{"compound": "BaPbTi2O6", "space_group": "I4mm", "method": "PBE+U", "volume per atom [Å³/atom]": 14}
{"compound": "Bi2Se3", "system": "sheet", "method": "rSCAN", "electron affinity (EA) [eV]": 4.5}
{"compound": "Ge₂MoCrTe₆", "system": "freestanding sheet", "method": "rSCAN", "largest local magnetic moment (spin contribution) [μB]": 3.072}
{"compound": "NaLiBi₂O₆", "space_group": "R3, No. 146", "system": "on the lattice of NaLiNb2O6", "method": "SCAN", "calculated band gap [eV]": 1.3}
{"compound": "LaYCo₄Cd₄As₄", "space_group": "Pm, No. 6", "method": "GGA-PBEsol", "DOS near E_F (about ±0.4 eV) [states/eV per atom]": 0.693}
{"compound": "GeSi₄", "space_group": "R3m, No. 160", "system": "-2.25% uniaxial strain along [11-20]", "method": "GGA-PBEsol", "average Poisson strain [%]": 0.472}
{"compound": "tetragonal SrZrO3", "space_group": "I4/mcm", "method": "MACE-MPA-0 (machine-learned potential)", "volume per atom [Å³/atom]": 14, "experimental value": "SrZrO3 (Pnma): volume = 13.79 Å³/atom (diffraction)"}
{"compound": "PtPd4CoSi3", "space_group": "Pm", "system": "+2.25% shear strain between [001] and [010]", "method": "GGA-PBEsol", "DOS near E_F (about ±0.2 eV) [states/eV per atom]": 0.468, "near-E_F spin polarization [%]": -40.04, "largest local magnetic moment (spin contribution) [μB]": 0.820, "strain energy [meV/atom]": 2.294, "shear stress [GPa]": 2.401}
{"compound": "TiO2", "space_group": "Fd-3m", "system": "-1.5% biaxial strain in the (110) plane", "method": "GFN1-xTB (tight binding)", "remark": "doubtful", "hole effective mass (harmonic mean over directions) [mₑ]": 2.270, "experimental value": "unstrained TiO2 (anatase, I41/amd): hole mass = 0.8 m_e"}
{"compound": "FeNi", "space_group": "Pm-3m, No. 221", "method": "GGA-PBEsol", "DOS near E_F (about ±0.2 eV) [states/eV per atom]": 1.589, "average electron speed at the Fermi level [10⁵ m/s]": 2.628, "near-E_F spin polarization [%]": -78.73, "largest local magnetic moment (spin contribution) [μB]": 2.753, "experimental value": "FeNi (alloy, Fm-3m): ordered moment = 2.6 μB (for Fe, neutron diffuse scattering)"}
{"compound": "Ag2HfWS6", "space_group": "R3", "method": "PW91", "remark": "doubtful: it includes the strain energy of another functional's geometry", "ΔE_f [eV atom⁻¹]": -0.5}
{"compound": "Mn₅Rh₆CoC₃", "space_group": "Pmma, No. 51", "method": "GGA-PBE", "lattice constant a [Å]": 10.54, "b lattice parameter [Å]": 2.785, "lattice parameter c [Å]": 12.55}